orthorhombic Ga2Mo3Ge4 (space group Fdd2, no. 43) by r2SCAN+rVV10 → cell volume per atom 15 A^3/atom
tetragonal Zn3MgTe4 (space group I-42m, no. 121) by r2SCAN+rVV10 → cell volume per atom 29 A^3/atom
orthorhombic Rh4Ru3La7NaSi5 (space group Imm2, no. 44) by r2SCAN meta-GGA → cell volume per atom 23 A^3/atom
hexagonal MnTh3Si5 (space group P-62m, no. 189) by r2SCAN meta-GGA → cell volume per atom 21 A^3/atom
rhombohedral CdCaTe2 (space group R-3m, no. 166) by r2SCAN+rVV10 → cell volume per atom 41 A^3/atom
ZnSc2O4 (space group Fd-3m) by r2SCANh → cell volume per atom 12 A^3/atom
tetragonal Cu9Te (space group P4/nmm, no. 129) by r2SCAN meta-GGA → cell volume per atom 14 A^3/atom
orthorhombic V2O5 (vanadium pentoxide) (space group Pnnm, no. 58) by r2SCAN+U → cell volume per atom 13 A^3/atom [experiment: V2O5 (Pmmn): volume 12.80 Å³/atom (292 K, diffraction)]
monoclinic HfBiCs5O3 (space group P21/m, no. 11) by r2SCAN+rVV10 → cell volume per atom 32 A^3/atom
monoclinic CdHgAs4 (space group Pc, no. 7) by r2SCAN+rVV10 → cell volume per atom 27 A^3/atom
rhombohedral TiHf2KN4 (space group R3m, no. 160) by r2SCAN meta-GGA → cell volume per atom 13 A^3/atom
cubic Ta4Sn3O16 (space group I-43m, no. 217) by HSE06 hybrid DFT → cell volume per atom 14 A^3/atom
orthorhombic Ir6Sr2KSi6 (space group Fmmm, no. 69) by r2SCAN meta-GGA → cell volume per atom 18 A^3/atom
tetragonal Hf3H2S2 (space group I41/acd, no. 142) by r2SCAN meta-GGA → cell volume per atom 14 A^3/atom
tetragonal TaHfC2 (space group P4/mmm, no. 123) by r2SCAN meta-GGA → cell volume per atom 12 A^3/atom
NiCuZnGa (space group F-43m) by r2SCAN meta-GGA → cell volume per atom 12 A^3/atom
Sc6Rh8Pb3 (space group P3m1) by r2SCAN meta-GGA → cell volume per atom 18 A^3/atom
NdSb5O12 (space group R-3m) by r2SCAN meta-GGA → cell volume per atom 14 A^3/atom
D019 Fe3Ge by r2SCAN meta-GGA → cell volume per atom 12 A^3/atom [experiment: volume 12.21 Å³/atom (diffraction)]
monoclinic TaGaCs2Se5 (space group C2, no. 5) by r2SCAN+rVV10 → cell volume per atom 32 A^3/atom
rhombohedral AlNdF6 (space group R-3, no. 148) by r2SCAN meta-GGA → cell volume per atom 11 A^3/atom
monoclinic Cs20As4PoS15F8 (space group Cm, no. 8) by HSEsol → cell volume per atom 35 A^3/atom
Li6TlSn8Br24 (space group P-1) by HSEsol → cell volume per atom 31 A^3/atom
monoclinic Nb3TiSe2 (space group C2/m, no. 12) by r2SCAN meta-GGA → cell volume per atom 19 A^3/atom
tetragonal InAuPd2 (space group I4/mmm, no. 139) by r2SCAN meta-GGA → cell volume per atom 17 A^3/atom
monoclinic MgCa2Li4Si2N6 (space group C2/m, no. 12) by r2SCAN meta-GGA → cell volume per atom 11 A^3/atom
triclinic MoW2Fe2O12 (space group P-1, no. 2) by r2SCAN+U → cell volume per atom 17 A^3/atom
SrLa2O4 (space group P3m1) by r2SCAN+rVV10 → cell volume per atom 17 A^3/atom
monoclinic AuMn11Se12 (space group C2/m, no. 12) by r2SCANh → cell volume per atom 20 A^3/atom
monoclinic PdGaGeIrTe2 (space group P21/c, no. 14) by r2SCAN+rVV10 → cell volume per atom 20 A^3/atom
monoclinic Cd3MgNa6Sb2O12 (space group P2, no. 3) by r2SCAN meta-GGA → cell volume per atom 12 A^3/atom
hexagonal Ca3SbBO3 (space group P63/mmc, no. 194) by r2SCAN meta-GGA → cell volume per atom 18 A^3/atom